With PET-OMat-S (machine-learned potential), we obtain for Ru3Ir2Co (C2/m) a heat of formation of 0.06 eV atom⁻¹.
With PBEsol+U, we obtain for anatase TiO2 (I41/amd) (initially C2/c) (remark: doubtful: it includes the strain energy of another functional's geometry) an energy relative to anatase of -0.460 meV per atom.
With Stillinger-Weber (force field), we obtain for HgTe (F-43m) (under uniaxial strain of +1.6% in the [110] direction, other dimensions fixed) (remark: without LO-TO splitting) a highest Γ-point phonon frequency of 168 1/cm. When HgTe (zinc blende, F-43m) is measured, the highest zone-centre phonon is 116 cm⁻¹ (film, 1.5 K, resonant Raman scattering).
Calculations on gamma-CuTi-type TiAg ([100] axis strained uniaxially by +0.75%) with EAM (force field) yield a strain energy per atom of 0.239 meV per atom and a uniaxial stress (tension positive) of 0.555 GPa.